Computed values

Task: estimate the DFT (r2SCAN) result for Y4PtAg (F-43m, cubic).
Answer: cell volume per atom 26 Å³ per atom

Q: What does r2SCAN+rVV10 give for C7H7NO4 (Pna21)?
A: The cell volume per atom is 9 Å³ per atom.

Measurements on EuO (Fm-3m) find a volume of 17.01 Å³/atom (diffraction).
Task: estimate the DFT (r2SCAN) result for EuO (europium(II) oxide) (Fm-3m, cubic).
Answer: cell volume per atom 16 Å³ per atom

Task: estimate the r2SCAN+U result for Cs2UCl7 (C2/c, monoclinic).
Answer: cell volume per atom 34 Å³ per atom

Q: What does DFT (r2SCAN) give for Zr2FePd9 (P4/mmm, tetragonal)?
A: The cell volume per atom is 15 Å³ per atom.

Task: estimate the DFT (r2SCAN) result for SrCuF6 (R-3m, rhombohedral).
Answer: cell volume per atom 12 Å³ per atom

Q: What does DFT (r2SCAN) give for Ca2Pt4Si3Sb (P-4m2)?
A: The cell volume per atom is 19 Å³ per atom.

Q: What does DFT (r2SCAN) give for Cs3Pu2O7 (I4/mmm, tetragonal)?
A: The cell volume per atom is 19 Å³ per atom.

When In2S3 (R-3c) is measured, the volume is 21.83 Å³/atom (diffraction).
Q: What does r2SCAN+rVV10 give for In2S3 (indium sulphide) (P6_1, hexagonal)?
A: The cell volume per atom is 26 Å³ per atom.

Q: What does r2SCAN+rVV10 give for Ba4OS3 (Pmm2)?
A: The cell volume per atom is 30 Å³ per atom.

Q: What does DFT (r2SCAN) give for CaAgAu2Ga (I-4m2, tetragonal)?
A: The cell volume per atom is 21 Å³ per atom.

Task: estimate the r2SCAN+rVV10 result for Ba2Pt3AuBi4 (P-4m2, tetragonal).
Answer: cell volume per atom 27 Å³ per atom

Measurements on AgI (P6mm) find a volume of 34.45 Å³/atom (diffraction).
Task: estimate the r2SCAN+rVV10 result for silver(I) iodide-IV.
Answer: cell volume per atom 31 Å³ per atom

Q: What does DFT (r2SCAN) give for V5W5Mo2 (C2/m, monoclinic)?
A: The cell volume per atom is 15 Å³ per atom.

Task: estimate the DFT (r2SCAN) result for Hf2Zr3Zn (P4/mmm, tetragonal).
Answer: cell volume per atom 22 Å³ per atom

Task: estimate the DFT (r2SCAN) result for Y3Cu4In7 (C2/m, monoclinic).
Answer: cell volume per atom 21 Å³ per atom

Task: estimate the DFT (r2SCAN) result for CmSi2 (I4_1/amd, tetragonal).
Answer: cell volume per atom 19 Å³ per atom

Task: estimate the DFT (r2SCAN) result for CeCu2Al3 (P6/mmm, hexagonal).
Answer: cell volume per atom 17 Å³ per atom

Q: What does DFT (r2SCAN) give for CsRbPuO3 (C2/c)?
A: The cell volume per atom is 24 Å³ per atom.

Task: estimate the DFT (r2SCAN) result for Pd8GaSn2 (Immm, orthorhombic).
Answer: cell volume per atom 16 Å³ per atom

Q: What does DFT (r2SCAN) give for Zr3Cu2Zn (P4/mmm, tetragonal)?
A: The cell volume per atom is 18 Å³ per atom.

Q: What does DFT (r2SCAN) give for NbNi5Ga4 (P4/mmm, tetragonal)?
A: The cell volume per atom is 12 Å³ per atom.

Task: estimate the DFT (r2SCAN) result for Y5Pd2In (I4/mcm).
Answer: cell volume per atom 26 Å³ per atom

Q: What does r2SCAN+U+rVV10 give for K2MnI4 (P2_1/m, monoclinic)?
A: The cell volume per atom is 41 Å³ per atom.